First-principles data

crystal, symmetry, system, method, remark, result, experiment
Cd2ZnSeTe2, P3m1, "(11-20) surface, 8.8 Å film", HSE06@PBE, -, E_vac − E_CBM 3.7 eV, -
perovskite KMgF3, Pm-3m, "neutral Li interstitial, 40-atom cell, from the pure elements", PBEsol+D3(BJ), doubtful: it includes the strain energy of another functional's geometry, ΔEf 3.1 eV, -
orthorhombic Al3As2Sb, "Imm2, no. 44", "germanium incorporated on the antimony sublattice, 1 in 5", PBEsol, -, substitution energy E_sub 0.9 eV, -
beta-Ga2O3, C2/m, "(100) surface, 12.1 Å film", PBE0@PBE, -, E_vac − E_CBM 4.4 eV, "electron affinity 4 eV (single crystal, (100) face, photoemission spectroscopy)"
ZrTiSe2Te2, -, sheet, PBE, doubtful, work function Φ 5.0 eV, -
monoclinic ordered W0.4Mo0.6S0.6Se1.4, "Cm, no. 8", "two-dimensional structure, 1 layer", r²SCAN, doubtful, E_vac − E_CBM 4.0 eV, -
trigonal ordered In0.5Al0.5Sb, "P3m1, no. 156", "(11-20) surface plane, 6.8 Å film", LDA, -, calculated direct band gap 0.932 eV, -
trigonal MoReS3Te, "P3m1, no. 156", "neutral rhenium interstitial, 24-atom cell", PBEsol, -, DOS near EF (about ±0.4 eV) 0.247 states/eV per atom, -
Cd4ZnS3Se2, Imm2, -, PET-OMAD-S (machine-learned potential), -, ΔEf -0.6 eV atom⁻¹, -
BaSrBi4O8, -, sheet, rSCAN, doubtful: it includes the strain energy of another functional's geometry, ΔE_mix vs. isostructural 2D SrBi2O4 and 2D BaBi2O4 4.971 meV/atom, -
K4HgAs2, R-3m, -, GW (G₀W₀@PBE), -, calculated energy band gap 1.6 eV, -
tetragonal SiO2, "I-4m2, no. 119", "bismuth incorporated on the silicon sublattice (site 2 of 2), 20% Bi", AM05, -, total spin magnetic moment of the cell 1 μ_B; maximum spin magnetic moment on a single atom 0.232 μ_B, -
ZrSSe, P3m1, "sheet, 1 layer", HSE06@PBE, -, calculated energy band gap 1.6 eV, "ZrSSe (P-3m1): band gap 1.46 eV (single crystal, n-type, approximate)"
tetragonal LaSbTe, "P4/nmm, no. 129", "(100) surface plane, 10.9 Å film", LDA, -, calculated energy band gap 0.0 eV, -
tetragonal InBi, "P4/nmm, no. 129", -, PBE, -, average electron speed at the Fermi level 6.706 10⁵ m/s, -
orthorhombic ordered In0.75Ga0.25As0.75P0.25, "Amm2, no. 38", -, PBEsol, -, average distance d_avg from As to the 4 nearest atoms 2.585 Å, -